Formula  Space group  System  experimental value  Method  Remark  Result
monoclinic Sr2Ge3O8  No. 12  -  -  DFT (PBEsol)  doubtful  hole mass (harmonic mean over directions) 2.763 m_e
orthorhombic ordered NbMo0.5W0.5PtAl5  No. 42  -  -  DFT (r2SCAN)  -  longest distance from W to its first shell of neighbours 2.931 Å
tetragonal RhNi2Cu2Al5  No. 99  -  -  r2SCAN+SOC  -  calculated band gap 0.00 eV
tetragonal CO2  No. 136  at p = 2 GPa  -  r2SCAN0  -  calculated smallest direct gap 10.15 eV
BaLuCuFeO5  P4mm  -  volume 12.58 Å³/atom (diffraction)  DFT-LDA  not the ground state  volume 11.7 Å³/atom
rhombohedral Ru2HfVN4  No. 160  -  -  DFT (PBEsol)  -  volume 10.0 Å³/atom
tetragonal Sc2ZnSb4  No. 115  +1.6% isotropic strain within the (001) plane  -  DFT (r2SCAN)  -  lattice constant a 4.243 Å; lattice constant c 9.546 Å; density 6.206 g/cm³; mean distance to the nearest neighbour 2.883 Å; shortest distance from Sb to its first shell of neighbours 2.643 Å; longest distance from Sb to its first shell of neighbours 3.143 Å
trigonal CsLiHgF6  No. 163  -  -  DFT (PBEsol)  -  calculated band gap 0.00 eV
C10H4Cl2N2S  P-1  at 3 GPa  -  DFT (r2SCAN)  -  calculated band gap 1.44 eV
Cr8Co  I4/mmm  -  -  DFT (r2SCAN)  -  volume 11.3 Å³/atom
rhombohedral CeIr3  No. 166  +0.8% uniaxial strain parallel to [11-20]  unstrained CeIr3 (R-3m): a = 5.29, c = 26.22 Å (diffraction)  DFT (r2SCAN)  -  lattice constant c 26.41 Å; density 16.65 g/cm³; mean distance to the nearest neighbour 2.738 Å; shortest distance from Ir to its first shell of neighbours 2.635 Å; longest distance from Ir to its first shell of neighbours 3.487 Å; mean transverse strain -0.322 %
rhombohedral PdAu2AgIn2  No. 160  -  -  BLYP  -  density of states within about 0.2 eV of the Fermi level 0.377 states/eV per atom
Ga3AlN3P  R3m  -0.5% biaxial strain in the (0001) plane  -  hybrid DFT (HSE06)  -  strain normal to the (0001) plane 0.229 %
rhombohedral CsICl6  No. 148  -1.5% isotropic strain within the (0001) plane  -  hybrid DFT (HSE06)  -  volume 33.2 Å³/atom
trigonal Sr3MgFe2O9  No. 164  -  -  PBEsol+DMFT  -  largest lasting moment of a d shell in the paramagnet 2.867 μB; largest instantaneous moment of a d shell 3.135 μB
Rh2VAl  Fm-3m  -  -  DFT (PBEsol)  -  volume 13.4 Å³/atom